First-principles data

Q: What does HSE06 give for Al6Rh3WNb2 [Cmmm]?
A: The heat of formation is -0.8 eV per atom.

Q: What does optB86b-vdW give for B1 PuSb(001) surface (film 15.3 angstroms in thickness)?
A: The work function Φ is 4.2 eV.

Task: estimate the HSE06 result for the (010) surface of SrTlO2Br [P21/m] (8.7 Å film).
Answer: theoretical band gap 3.5 eV

Task: estimate the PBEsol result for BeCN2 [I-4m2].
Answer: lowest zone-center optical phonon frequency (negative if imaginary) 358.7 1/cm

Q: What does SevenNet-l3i5 (machine-learned potential) give for ScLu2Mg3N3O3 [C2/m]?
A: The isotropic aggregate V_S is 4.095 km s⁻¹ and the elastic-constant Debye temperature T_D is 596.4 K.

Q: What does r²SCAN give for a sheet of MgCdI4 [P2/m] (2 layers)?
A: The E_vac − E_VBM is 6.6 eV.

Q: What does r²SCAN give for Ag5ZrMg4(110) surface [P4/mmm] (film 9.0 angstroms in thickness)?
A: The γ_surf is 1.1 J/m^2.

Task: estimate the PBEsol result for Sc8Te11Se [C2].
Answer: average volume per atom 28 Å³/atom

Q: What does MACE-MPA-0 (machine-learned potential) give for SiSn [Pnnm]?
A: The average volume per atom is 27 Å³/atom.

Q: What does PBEsol give for HfTeH2 [R3m]?
A: The polycrystalline shear modulus in the Voigt-Reuss-Hill approximation is 66.15 GPa, the VRH-averaged elastic modulus E is 162.2 GPa, the elastic stiffness coefficient c11 is 213.7 GPa, the elastic stiffness coefficient c12 is 51.22 GPa, the elastic stiffness coefficient c13 is 34.58 GPa and the elastic stiffness coefficient c33 is 218.8 GPa.

Q: What does PBEsol give for a neutral Zr interstitial in Zr2Ru12Si7 [P-6] (42-atom cell)?
A: The density of states within about 0.4 eV of the Fermi energy is 0.712 states/eV per atom.

Q: What does PET-OMAD-S+D3(BJ) (machine-learned potential) give for ordered GaP0.4As0.6 [Imm2]?
A: The average volume per atom is 21 Å³/atom.

Task: estimate the r²SCAN result for In3RhIr2Mg3(10-10) surface [P-62m] (film 6.6 angstroms in thickness).
Answer: γ_surf 1.4 J/m^2

Q: What does LDA give for OsAl2B2 [P4/mbm]?
A: The density of states within about 0.4 eV of the Fermi energy is 0.249 states/eV per atom.

Q: What does PET-OMAD-S (machine-learned potential) give for a neutral niobium vacancy (V_Nb) (site 6 of 7) in W3Nb13 [Amm2] (Nb-rich limit, 32-atom supercell)?
A: The defect formation enthalpy ΔH_f is 3.0 eV.

Q: What does LDA give for a 2D form of V2PdTe6 [C2/m] (2L)?
A: The work function Φ is 4.9 eV.

Q: What does v2-sregTM give for Co2RuTa(100) surface [I4/mmm] (film 3.7 angstroms in thickness)?
A: The density of states within about 0.2 eV of the Fermi energy is 1.015 states/eV per atom, the spin polarization near the Fermi level is -33.36 % and the largest on-site spin moment is 1.227 Bohr magnetons.

Task: estimate the HISS result for sulfur replacing tellurium (S_Te) in InAgSeTe [R3m] (1-in-7 replacement).
Answer: density of states within about 0.4 eV of the Fermi energy 0.137 states/eV per atom

Task: estimate the optB86b-vdW result for TaHf2Ge2(101) surface [P4/mbm] (film 9.8 angstroms in thickness).
Answer: work function Φ 4.1 eV

Q: What does r²SCAN give for Ga3MgCa4 [P4/mmm]?
A: The density of states within about 0.4 eV of the Fermi energy is 0.434 states/eV per atom.

Task: estimate the BEEF-vdW result for silicon replacing selenium (Si_Se) in 1T-VSe2 (1-in-18 replacement) (remark: doubtful: it includes the strain energy of another functional's geometry).
Answer: substitution energy 2.2 eV

Q: What does optB86b-vdW give for the (001) surface of Ba2In2O5 [C2/m] (17.8 Å film)?
A: The E_vac − E_VBM is 4.9 eV.

Q: What does AM05 give for sulfur replacing oxygen (S_O) (site 2 of 6) in NbTiLaO6 [C2] (1-in-24 replacement) (remark: doubtful: it includes the strain energy of another functional's geometry)?
A: The substitution energy is 3.3 eV.

Q: What does HSE06 give for Ag substituting for Mg in MgPt5P [P4/mmm] (1 in 4)?
A: The substitution energy is 3.3 eV.

Task: estimate the r²SCAN result for TaHfGe(001) surface [P4/nmm] (film 7.4 angstroms in thickness).
Answer: density of states within about 0.2 eV of the Fermi energy 1.351 states/eV per atom

Q: What does HSE06 give for the neutral oxygen interstitial (O_i) in CuTi10Sb5 [C2] (32-atom cell, μ_i = μ_i(pure element)) (remark: doubtful: it includes the strain energy of another functional's geometry)?
A: The defect formation enthalpy ΔH_f is -4.1 eV.

Task: estimate the r²SCAN result for SnNb2Hf(010) surface [P21/m] (film 7.2 angstroms in thickness).
Answer: work function Φ 3.9 eV

Q: What does r²SCAN give for HfCaSr5O8 [Immm]?
A: The polycrystalline shear modulus in the Voigt-Reuss-Hill approximation is 61.23 GPa, the VRH-averaged elastic modulus E is 151.6 GPa, the mixing enthalpy with respect to Fm-3m Sr6HfO8 and Fm-3m Ca6HfO8 is 12.81 meV atom⁻¹, the Poisson's ratio (Voigt–Reuss–Hill average) is 0.238, the isotropic aggregate V_P is 5.889 km s⁻¹ and the isotropic aggregate V_S is 3.453 km s⁻¹.

Task: estimate the r²SCAN result for aluminum replacing boron (Al_B) in Pt2SrB [P3212] (1-in-9 replacement).
Answer: substitution energy -0.5 eV

Task: estimate the HSE06 result for Ni2MgCa2O6 [Amm2].
Answer: largest on-site spin moment 0.849 Bohr magnetons

In experiments on VLaO4 (monoclinic monazite, P21/c), the band gap is 3.5 eV (powder).
Task: estimate the r2SCANh result for zircon-type VLaO4.
Answer: theoretical band gap 4.4 eV

Q: What does r²SCAN give for In7P6As [R3m]?
A: The heat of formation is -0.4 eV per atom.